First-principles data

Calculations on B3NO6 (space group #5) with r2SCAN yield a volume of 17.9 Å³ per atom.
Calculations on L21 SnTiCo2 with r2SCAN yield a volume of 13.9 Å³ per atom. In the lab, it shows a volume of 13.91 Å³/atom (diffraction).
Calculations on Zr4V2CH (space group Fd-3m) (no spin) with r2SCAN yield a volume of 15.4 Å³ per atom.
Calculations on Mg3YN3 (space group #194) with r2SCAN yield a volume of 13.1 Å³ per atom.
With r²SCAN+rVV10, we obtain for Rb2(NH2)Cl (space group P21/m) a volume of 21.5 Å³ per atom.
Calculations on VHgO3 (space group #167) with r2SCAN yield a volume of 10.9 Å³ per atom.
With r2SCAN, we obtain for YPtSn (space group Pnma) a volume of 21.8 Å³ per atom.
Calculations on Ti3NbGe2 (space group Pmc21) with r2SCAN yield a volume of 16.4 Å³ per atom.
Calculations on MoAu2PtO6 (space group #11) with r2SCAN yield a volume of 16.2 Å³ per atom.
With r²SCAN+rVV10, we obtain for Ag2CuP (space group #63) a volume of 16.0 Å³ per atom.
With r2SCAN, we obtain for MoNbZrN5 (space group #4) a volume of 13.4 Å³ per atom.
Calculations on InSc3LaN5 (space group #8) with r2SCAN yield a volume of 13.2 Å³ per atom.
With r2SCAN, we obtain for NaWSi2 (space group P21/c) a volume of 18.2 Å³ per atom.
With r²SCAN+U, we obtain for ZnCo2O4 (space group Fd-3m) a volume of 9.4 Å³ per atom.
Calculations on Nb3TaC4 (space group #65) with r2SCAN yield a volume of 11.2 Å³ per atom.
With r2SCAN, we obtain for Rh5Co3 (space group #38) a volume of 12.9 Å³ per atom.
With r2SCAN, we obtain for WBaF8 (space group #189) a volume of 15.7 Å³ per atom.
With r²SCAN+U, we obtain for FeMgLi2O4 (space group #20) a volume of 8.7 Å³ per atom.
With r²SCAN+U, we obtain for NiAgKF6 (space group #216) a volume of 14.5 Å³ per atom.
Calculations on AlSi6 (space group #25) with r2SCAN yield a volume of 19.7 Å³ per atom.
Calculations on BaC2 (space group #63) with r2SCAN yield a volume of 17.6 Å³ per atom.
With r²SCAN+rVV10, we obtain for Ru3As2 (space group #14) a volume of 14.7 Å³ per atom.
With r2SCAN, we obtain for Be3Ru (space group #221) a volume of 9.4 Å³ per atom.
Calculations on α-quartz SiO2 (space group #154) with r2SCAN yield a volume of 12.7 Å³ per atom. As measured, SiO2 (P3221) has a volume of 12.57 Å³/atom (diffraction).